DFT results

| Compound | Space group | System | experimental value | Functional | Remark | Atomic volume [Å³ per atom] |
|---|---|---|---|---|---|---|
| BaHgS2 | Pmc21 | - | volume 27.86 Å³/atom (296 K, diffraction) | r2SCAN meta-GGA | - | 28 |
| NbI₅ (niobium pentaiodide) | P-1 | - | volume 37.95 Å³/atom (diffraction) | r2SCAN meta-GGA | - | 42 |
| NaInO₂ (sodium indate) | R-3m | - | - | MS2 | - | 12 |
| alpha-strontium metasilicate | C2/c | - | volume 14.87 Å³/atom (293 K, diffraction) | vdW-DF3-opt2 | - | 15 |
| LiI (lithium iodide) | Fm-3m | on the r2SCAN+rVV10 structure | volume 27.00 Å³/atom (diffraction) | AFQMC | in a supercell of 8 atoms, carried to the infinite crystal by the RPA | 26 |
| B2 GaNi | Pm-3m | - | volume 12.02 Å³/atom (diffraction) | r2SCAN meta-GGA | - | 12 |
| Mn₂BaSb₂ | I4/mmm | - | - | AM05 | - | 25 |
| beta-lithium aluminide | - | - | - | AM05 | - | 16 |
| FeB-type MnB | Pnma | - | volume 8.59 Å³/atom (300 K, diffraction) | DFT (PBEsol) | - | 8 |
| C16 NiZr₂ | I4/mcm | - | volume 18.32 Å³/atom (diffraction) | MS2 | - | 18 |
| Hg₃Cs₂S₄ | Ibam | - | volume 29.19 Å³/atom (293 K, diffraction) | DFT (PBEsol) | - | 29 |
| SnIrZr | P-62c | - | SnIrZr (P-62m): volume 18.88 Å³/atom (diffraction) | HSE06 hybrid DFT | - | 19 |